First-principles data

Calculations on Al4GaAs5 (R3m) (+1.2% biaxial strain in the (0001) plane) with GFN1-xTB (tight binding) yield an elastic strain energy of 2.466 meV/atom and a ⟨σ_∥⟩ (tension positive) of 1.456 GPa.

With optB88-vdW, we obtain for Bi3Ga2In (P3m1) a volume per atom of 36.1 Å3/atom.

Calculations on a two-dimensional structure of NiO (+2.4% uniaxial strain in its plane, at right angles to a shortest lattice vector) with DFT (PBEsol) yield a total magnetic moment per atom of 0.54 Bohr magnetons per atom.

With r2SCAN meta-GGA, we obtain for Ni2Pd2GeSi3 (Pm) (+1.5% biaxial strain in the (010) plane, other dimensions held) a mean nearest-neighbour (NN) spacing of 2.380 Å, a shortest Ge–neighbor distance in the first coordination shell of 2.427 Å and a d_max from Ge to its first coordination shell of 2.780 Å.

Calculations on AgRbGeF6 (P3m1) (+1.6% uniaxial strain along [0001]) with DFT (PBE) yield a lattice parameter a of 5.756 Å, a c lattice constant of 5.438 Å, a D_calc of 4.043 g cm⁻³, a mean nearest-neighbour (NN) spacing of 2.031 Å, a shortest Ge–neighbor distance in the first coordination shell of 1.831 Å and a d_max from Ge to its first coordination shell of 1.845 Å.

With rVV10, we obtain for AlHgO2 (R-3m) (at 4 GPa) a density of states within about 0.2 eV of the Fermi energy of 0.347 states/eV per atom and a mean carrier speed at the Fermi energy of 3.766 10⁵ m/s.

With r2SCAN meta-GGA, we obtain for In3As2Sb (I-4m2) (remark: doubtful: it includes the strain energy of another functional's geometry) a heat of formation of -0.33 eV/atom.

Calculations on Zr2Hf3Se10 (P-3m1) with r2SCAN+rVV10 yield a calculated lowest direct bandgap of 1.374 eV.

With DFT-LDA, we obtain for InBPAs (R3m) (on the lattice of GaBPAs) a density of states within about 0.2 eV of the Fermi energy of 0.215 states/eV per atom and a mean carrier speed at the Fermi energy of 4.223 10⁵ m/s.

Calculations on Hg9Fe2Mn2 (I-43m) with DFT (PBE) yield a volume per atom of 20.1 Å3/atom.

With MACE-MPA-0 (machine-learned potential), we obtain for ZnAg2Ni (P4/mmm) a second-order elastic constant C44 of 58.31 GPa, a polycrystalline Poisson's ratio ν (Hill average) of 0.328, a longitudinal sound velocity v_l (polycrystalline) of 4.121 km s⁻¹, a transverse elastic wave velocity in the polycrystal of 2.083 km s⁻¹ and a Θ_D (elastic) of 280.8 K.

Calculations on InCu2La (Fm-3m) (-3% uniaxial strain along [111]) with PET-OMat-S (machine-learned potential) yield a frequency of the lowest Γ-point optical mode (negative values denote imaginary frequencies) of 72.97 1/cm.

Calculations on NbMoS4 (P-6m2) (+2.4% biaxial strain in the (0001) plane) with PBE+D3(BJ) yield a frequency of the lowest Γ-point optical mode (negative values denote imaginary frequencies) of 27.06 1/cm.

With SevenNet-l3i5 (machine-learned potential), we obtain for Ti2ZrHfN4 (Pmmm) a volume per atom of 10.9 Å3/atom.

With r2SCAN meta-GGA, we obtain for rock-salt InN (Fm-3m) a volume per atom of 12.6 Å3/atom. When InN (P63mc) is measured, the volume is 15.39 Å³/atom (diffraction).

With DFT (PBEsol), we obtain for TiHfN2 (P-6m2) a volume per atom of 10.4 Å3/atom.

With PBE+D3(BJ), we obtain for Al4Se3S (P3m1) a D_calc of 3.292 g cm⁻³, a mean nearest-neighbour (NN) spacing of 2.418 Å, a lattice parameter a of 3.684 Å, a c lattice constant of 16.17 Å and a mean bond length between the Al site and its 4 nearest neighbours of 2.454 Å.

Calculations on VKOF3 (C2/m) with PBE+U yield a maximum atom-resolved spin moment of 1.080 μ_B.

Calculations on PdPt (I41/amd) (+3.6% shear strain between [001] and [110]) with r2SCAN+rVV10 yield a density of states within about 0.2 eV of the Fermi energy of 1.850 states/eV per atom and a mean carrier speed at the Fermi energy of 2.741 10⁵ m/s.

Calculations on AlGa3P3As (Cm) (+1.6% biaxial strain in the (001) plane) with GLLB-SC yield a calculated band-gap energy of 2.14 eV.

Calculations on ZnCdS2 (P3m1) (+1.2% biaxial strain in the (0001) plane) with Stillinger-Weber (force field) yield an elastic strain energy of 3.059 meV/atom and a ⟨σ_∥⟩ (tension positive) of 1.808 GPa.

With DFT (PBE), we obtain for Cu2Ni (I4/mmm) a mean carrier speed at the Fermi energy of 4.505 10⁵ m/s.

With r2SCAN meta-GGA, we obtain for Pd2CaAs2 (I4/mmm) a density of states within about 0.2 eV of the Fermi energy of 0.374 states/eV per atom.

Calculations on In8SeSTe6 (Cmm2) (+1% uniaxial strain along [001]) with DFT (PBE) yield a lattice parameter a of 7.123 Å, a b-axis length of 12.05 Å, a c lattice constant of 12.22 Å, a D_calc of 5.684 g cm⁻³, a mean nearest-neighbour (NN) spacing of 2.933 Å and a shortest Te–neighbor distance in the first coordination shell of 2.852 Å.

Calculations on Sb4S2TeSeI4 (Pm) with MS2 yield an effective mass of electrons of 0.32 m₀.

Calculations on W2NbTa (P2/m) (+1% biaxial strain in the (001) plane) with MACE-MPA-0 (machine-learned potential) yield an elastic strain energy of 3.497 meV/atom and a ⟨σ_∥⟩ (tension positive) of 3.276 GPa.

Calculations on Al2RuCo (P4/mmm) (-1.5% uniaxial strain along [001]) with WC yield a density of states within about 0.2 eV of the Fermi energy of 0.582 states/eV per atom and a mean carrier speed at the Fermi energy of 3.771 10⁵ m/s.

With r2SCAN meta-GGA, we obtain for Ag2VAlO4 (Imma) a calculated gap between occupied and unoccupied bands at the sampled k-points (may overestimate the band gap, reported as 0 below 0.1 eV) of 0.68 eV.

With DFT (PBEsol), we obtain for Si2CGe (Pm) (at 1.5 GPa) a calculated band-gap energy of 0.00 eV.

With r2SCAN meta-GGA, we obtain for tetragonal BaTiO3 (P4mm) (remark: doubtful) a c lattice constant of 4.085 Å and a shortest interatomic distance involving Ti of 1.844 Å. When BaTiO3 (P4mm) is measured, c = 4.036 Å (tetragonal, 293 K).

Calculations on Ir5Ni3Ge4 (Pmm2) with r2SCAN meta-GGA yield a density of states within about 0.4 eV of the Fermi energy of 0.549 states/eV per atom.

Calculations on half-Heusler FeTaSb (+3% uniaxial strain along [110], other dimensions held) with LDA+SOC (remark: doubtful) yield a directional harmonic mean hole mass ⟨1/m_h*⟩⁻¹ of 1.002 m₀.